At the DFT-HSE06 level, Cd₂SiO₄ (Pnma, No. 62) shows a computed min. direct gap of 3.42 eV.
At the DFT-HSE06 level, alpha-Ga₄GeO₈ shows a computed min. direct gap of 4.27 eV and a bandgap calculated with spin–orbit coupling (SOC) of 4.25 eV.
According to DFT-HSE06, chalcopyrite CuGaS₂ has a computed min. direct gap of 2.15 eV, a ρ of 4.32 g cm⁻³ and an energy above the lowest-energy combination of other phases of -103 meV per atom. When CuGaS2 (I-42d) is measured, the band gap is 2.5 eV (10 K, free-exciton photoluminescence) and the density is 4.369 g/cm³ (single crystal).
According to DFT-HSE06, the strontium tungsten oxide Sr₇W₄O₁₉ (C2/m, No. 12) has a computed min. direct gap of 4.24 eV and a bandgap calculated with spin–orbit coupling (SOC) of 4.19 eV.
According to DFT-HSE06, ZrP₂O₇ (Pnnm, No. 58) has a computed min. direct gap of 6.08 eV and a bandgap calculated with spin–orbit coupling (SOC) of 6.07 eV.
According to DFT-HSE06, AgPS₃ (C2/m, No. 12) has a computed min. direct gap of 2.63 eV.
According to r²SCANh, the chromium vanadium molybdenum oxide CrVMoO₇ (P-1, No. 2) has a computed min. direct gap of 3.36 eV, a bandgap calculated with spin–orbit coupling (SOC) of 3.32 eV, a ρ of 3.73 g cm⁻³ and an energy above the lowest-energy combination of other phases of 5 meV per atom.
At the r²SCANh level, the barium titanium sulfide Ba₂TiS₄ (Pnma, No. 62) (no spin) shows a computed min. direct gap of 3.03 eV and a ρ of 3.84 g cm⁻³.
At the DFT-HSE06 level, the potassium strontium iodide K₄SrI₆ (R-3c, No. 167) shows a computed min. direct gap of 4.79 eV.
At the DFT-HSE06 level, CdTi(BO₃)₂ (R-3, No. 148) shows a computed min. direct gap of 4.59 eV and a bandgap calculated with spin–orbit coupling (SOC) of 4.46 eV.
At the DFT-HSE06 level, Mg2Ga2Se2S3 (P-3m1) shows a computed min. direct gap of 2.52 eV and a bandgap calculated with spin–orbit coupling (SOC) of 2.48 eV.
At the DFT-HSE06 level, LiAl₂Te₃I (Cm, No. 8) shows a computed min. direct gap of 2.69 eV and a bandgap calculated with spin–orbit coupling (SOC) of 2.52 eV.
At the DFT-HSE06 level, CdSb₂S₄ (C2/m, No. 12) shows a computed min. direct gap of 2.03 eV.
According to DFT-HSE06, Na₂Zn₂Si₂O₇ (Ama2, No. 40) has a computed min. direct gap of 5.61 eV.
According to DFT-HSE06, SbAsTeSe₂ (R3m, No. 160) has a computed min. direct gap of 0.25 eV and a bandgap calculated with spin–orbit coupling (SOC) of 0.09 eV.
At the HSEsol level, CsHgSbSe₃ (Cmc2₁, No. 36) shows a computed min. direct gap of 1.77 eV, a bandgap calculated with spin–orbit coupling (SOC) of 1.38 eV, a ρ of 6.11 g cm⁻³ and an energy above the lowest-energy combination of other phases of 38 meV per atom. Experimentally, CsHgSbSe3 (Cmcm) has a band gap of 1.6 eV (powder, diffuse reflectance).
According to DFT-HSE06, the bismuth iron oxide Bi₂Fe₄O₉ (Pbam, No. 55) has a computed min. direct gap of 3.59 eV. In experiments on Bi2Fe4O9 (Pbam), the smallest direct gap is 2.8 eV (film, optical).
According to DFT-HSE06, Cu2ZnAlF7 (Imma) has a computed min. direct gap of 2.22 eV.
At the DFT-HSE06 level, wurtzite-derived CdGeN₂ shows a computed min. direct gap of 2.28 eV and a bandgap calculated with spin–orbit coupling (SOC) of 2.28 eV.
According to DFT-HSE06, orthorhombic BaSi₂ (Pnma, No. 62) has a computed min. direct gap of 1.41 eV and a bandgap calculated with spin–orbit coupling (SOC) of 1.28 eV. As measured, it has a band gap of 1.24 eV (diffuse reflectance). As measured, BaSi2 (Pnma) has a smallest direct gap of 1.39 eV (film, 500 nm, 295 K, direct absorption edge from photocurrent spectrum).
At the DFT-HSE06 level, the lead mercury oxide PbHgO₂ (R-3m, No. 166) shows a computed min. direct gap of 2.71 eV.
At the HSE06+D3 level, wurtzite MgS shows a computed min. direct gap of 4.72 eV, a ρ of 2.14 g cm⁻³ and an energy above the lowest-energy combination of other phases of 108 meV per atom. Experiment gives MgS (Fm-3m) a density of 2.68 g/cm³ (pycnometry).
At the DFT-HSE06 level, AlGeTe (R-3m) shows a computed min. direct gap of 1.20 eV and a bandgap calculated with spin–orbit coupling (SOC) of 1.13 eV.
At the DFT-HSE06 level, Y2ZnS4 (Fd-3m) shows a computed min. direct gap of 1.64 eV.